DFT results

Within GGA-PBEsol, Sc3AlN4 (space group C2/m) is found to have a lattice constant a of 10.24 Å, a lattice constant b of 3.093 Å, a lattice constant c of 5.374 Å, a density of 4.313 g/cm³, a mean distance to the nearest neighbour of 2.157 Å and a β of the conventional cell of 99.55 °.
Within GGA-PBEsol, double perovskite LiSr2ReO6 (space group Fm-3m) (+1% uniaxial strain along [111]) (remark: doubtful) is found to have a hole mass (harmonic mean over directions) of 1.597 m_e.
RuCo2PtSi8 (space group P4/mmm, tetragonal) was studied in MACE-MPA-0 (machine-learned potential), where its formation energy equals -0.42 eV per atom.
Within WC, rock-salt BaO (space group Fm-3m) is found to have a volume of 21.0 Å³ per atom.
Within GGA-PBEsol, IrCo (space group R-3m) (remark: not the ground state) is found to have a magnetic moment of 0.87 μB per atom.
Within PBE0, ordered Sn0.875Si0.125 (space group P3m1, trigonal) ((0001) plane strained biaxially by +1.5%, remaining dimensions unchanged) (remark: doubtful) is found to have a calculated smallest direct gap of 0.396 eV.
ordered LiMg0.5Zn0.5H3 (space group Fm-3m, cubic) was studied in PET-OMat-S (machine-learned potential) (remark: without LO-TO splitting), where its highest zone-center phonon equals 1693 cm⁻¹.
Within PET-OMat-S (machine-learned potential), Cr4CN3 (space group Pm-3m, cubic) (pressurized to 7.5 GPa) is found to have a volume of 8.5 Å³ per atom.
CuGaO2 (space group P3m1) was studied in MACE-MPA-0 (machine-learned potential), where its bulk modulus equals 39 GPa. Measurements on CuGaO2 (delafossite, R-3m) find a bulk modulus of 202 GPa (powder).
ordered W0.5Mo0.5Zn6 (space group R-3m, rhombohedral) ((0001) biaxial strain, ε = -3%) was studied in GGA-PBEsol (remark: doubtful), where its density of states within about 0.4 eV of the Fermi level equals 0.367 states/eV per atom.
hexagonal BaCl2 (under uniaxial strain of -1.5% in the [11-20] direction) was studied in GGA-PBEsol, where its lowest optical phonon at the zone centre (negative if imaginary) equals 41.80 cm⁻¹.
Within GLLB-SC, Li3P (space group P6/mmm) is found to have a hole mass (harmonic mean over directions) of 0.765 m_e.
W3MoS7Se (space group P3m1) was studied in revPBE (remark: doubtful: it includes the strain energy of another functional's geometry), where its formation energy equals -0.81 eV per atom.
Within MACE-MPA-0 (machine-learned potential), ordered Zn0.5Hg0.5S0.5Se0.5 (space group R3m, rhombohedral) (remark: without LO-TO splitting) is found to have a highest zone-center phonon of 272 cm⁻¹.
Sc6Co7Al16 (space group Fm-3m, cubic) was studied in GGA-PBE, where its magnetic moment equals 0.00 μB per atom.
Within GGA-PBE, AlIn2GaO6 (space group R3) (-4.5% biaxial strain in the (0001) plane) is found to have a strain normal to the (0001) plane of 3.962 %.
CdAgCu (space group Imma, orthorhombic) ((010) biaxial strain, ε = -2%) was studied in MACE-MPA-0 (machine-learned potential), where its energy relative to the unstrained cell equals 4.213 meV/atom and its mean in-plane stress, positive in tension equals -1.889 GPa.
Ti3Fe3Sn2 (space group P-6m2, hexagonal) (with the lattice vectors of Mn3Fe3Sn2) was studied in vdW-DF-C09, where its density of states within about 0.2 eV of the Fermi level equals 1.168 states/eV per atom, its spin polarisation near the Fermi level equals -8.27 % and its largest spin moment on one atom equals 1.263 μB.
Within r²SCAN+D3(BJ), zinc-blende BP (space group F-43m) is found to have a calculated band gap of 1.40 eV. In experiments on BP (F-43m), the band gap is 2.0 eV (300 K).
Within PBE+D4, Al3As2Sb (space group I-4m2, tetragonal) is found to have a formation energy of -0.28 eV per atom.
Within GGA-PBEsol, Cu3Sn (space group P-6m2, hexagonal) is found to have a density of states within about 0.2 eV of the Fermi level of 0.420 states/eV per atom.
Within SevenNet-0 (machine-learned potential), ordered TaAs0.5P0.5 (space group P-6m2, hexagonal) is found to have a lowest optical phonon at the zone centre (negative if imaginary) of 107.2 cm⁻¹.
YAgO2 (space group P63/mmc) was studied in GGA-PBE, where its static dielectric constant equals 11.0.
Bi2CrCoO6 (space group P4mm, tetragonal) was studied in GGA-PBEsol, where its magnetic moment equals 0.30 μB per atom.